{"formula": "trigonal AgCuTiF8", "sg": "P3m1", "case": "at 8 GPa", "xc": "PBEsol", "spin polarization near the Fermi level [%]": -11.02}
{"formula": "orthorhombic FeC4O4", "sg": "Ibam", "case": "+1% uniaxial strain along [100]", "xc": "mBJ", "calculated lowest direct bandgap [eV]": 2.933}
{"formula": "rhombohedral CaSiCl6", "sg": "R-3", "xc": "EV93", "effective mass of electrons [m_0]": 1.72}
{"formula": "rhombohedral ZnMn3", "sg": "R-3m", "xc": "PBEsol", "volumetric mass density [g/cm³]": 8.638, "mean nearest-neighbour (NN) spacing [angstrom]": 2.425, "unit cell dimension a [angstrom]": 2.492, "lattice constant c [angstrom]": 24.68, "mean bond length between the Mn site and its 12 nearest neighbours [angstrom]": 2.484}
{"formula": "Ca3NbN3", "sg": "Cmcm", "xc": "HSE06", "calculated energy gap [eV]": 1.28}
{"formula": "monoclinic BiSrO3", "case": "+1.5% biaxial strain in the (010) plane", "xc": "PET-OMAD-S (machine-learned potential)", "E_strained − E_unstrained [meV per atom]": 3.762, "average in-plane stress (tensile positive) [GPa]": 2.590}
{"formula": "orthorhombic Pd5Mn2Si", "sg": "Pbam", "case": "on the lattice of Mn2Ni5Si", "xc": "r2SCAN", "DOS within ~0.4 eV of EF [states/eV per atom]": 0.319, "spin polarization near the Fermi level [%]": -8.70, "maximum atom-resolved spin moment [μ_B]": 3.930}
{"formula": "monoclinic C18H12", "sg": "C2/c", "case": "at 1 GPa", "xc": "HISS", "calculated energy gap [eV]": 3.28, "observed": "C18H12 (C2/c) at ambient pressure: optical gap = 3.3 eV (20 K, transmission EELS)"}
{"formula": "monoclinic Zn2Sb2O7", "sg": "C2/m", "case": "+1.2% uniaxial strain along [001]", "xc": "HSE06", "distance from antimony to the furthest atom in its first coordination sphere [angstrom]": 2.013, "average transverse strain [%]": -0.429}
{"formula": "MoWO6", "sg": "P4mm", "case": "-3% biaxial strain in the (001) plane", "xc": "PET-MAD-S 1.6 (machine-learned potential)", "lowest ω_opt(Γ) (< 0 if imaginary) [cm⁻¹]": -160.3}
{"formula": "rhombohedral PdNiCa2O6", "sg": "R-3", "case": "R-3 order with 0% unlike pairs", "xc": "HSE06", "volumetric mass density [g/cm³]": 4.789, "mean nearest-neighbour (NN) spacing [angstrom]": 1.988, "unit cell dimension a [angstrom]": 5.218, "lattice constant c [angstrom]": 30.11}
{"formula": "Ba4Pt2AuZn", "sg": "P-6m2", "xc": "PET-OMat-S (machine-learned potential)", "average volume per atom [Å³ per atom]": 40.3}